Simulation summary

- HfSSe (space group P3m1, no. 156), +1.5% equibiaxial strain in (0001), other strain components zero: PBE+D3(BJ) (remark: without LO-TO splitting) top optical phonon 295 cm-1
- ordered SrBr1.5I0.5 (space group P-6m2, no. 187), +0.75% equibiaxial strain in (10-10): LDA (remark: without LO-TO splitting) top optical phonon 180 cm-1
- ZnCu2Ni (space group P4/mmm, no. 123), under uniaxial strain of +1.5% in the [001] direction: PET-OMAD-S (machine-learned potential) (remark: without LO-TO splitting) top optical phonon 259 cm-1
- InAgCl4 (space group C2/m, no. 12), +0.75% equibiaxial strain in (100): LDA (remark: without LO-TO splitting) top optical phonon 291 cm-1
- SbBr3 (space group C2/m, no. 12), under uniaxial strain of -2.4% in the [100] direction: PBE+D3(BJ) (remark: without LO-TO splitting) top optical phonon 197 cm-1
- PdMo3 (space group Pm-3m, no. 221): PBEsol (remark: without LO-TO splitting) top optical phonon 241 cm-1
- SnBi2CrO6 (space group R3, no. 146): SevenNet-0 (machine-learned potential) (remark: without LO-TO splitting) top optical phonon 487 cm-1
- CdI2-type HfSe2, -0.5% equibiaxial strain in (0001): r2SCAN+rVV10 (remark: without LO-TO splitting) top optical phonon 224 cm-1
- Al2Co2Ti (space group I4/mmm, no. 139): PET-OMat-S (machine-learned potential) (remark: without LO-TO splitting) top optical phonon 319 cm-1
- ordered GaAs0.75Sb0.25 (space group Pmm2, no. 25): PBEsol (remark: without LO-TO splitting) top optical phonon 261 cm-1
- ordered Si0.25Ge0.75 (space group P-6m2, no. 187): MACE-MPA-0 (machine-learned potential) (remark: without LO-TO splitting) top optical phonon 392 cm-1
- Zr2CaSrO6 (space group Imm2, no. 44): LDA (remark: without LO-TO splitting) top optical phonon 800 cm-1
- PtH4 (space group I41md, no. 109), +1% equibiaxial strain in (001): PET-OMAD-S (machine-learned potential) (remark: without LO-TO splitting) top optical phonon 2249 cm-1
- rock-salt BaTe (space group Fm-3m): PBEsol (remark: without LO-TO splitting) top optical phonon 96 cm-1
- SiGe2C (space group P-4m2, no. 115), uniaxial ε_[100] = +1.5%, ε⊥ = 0: PBEsol (remark: without LO-TO splitting) top optical phonon 566 cm-1
- GaTe (space group P63/mmc, no. 194), constrained to the GaSe lattice: PBE+D3(BJ) (remark: without LO-TO splitting) top optical phonon 328 cm-1; vs experimental value: unstrained GaTe (monoclinic layered, C2/m): highest zone-centre phonon 280 cm⁻¹ (300 K, Raman spectroscopy)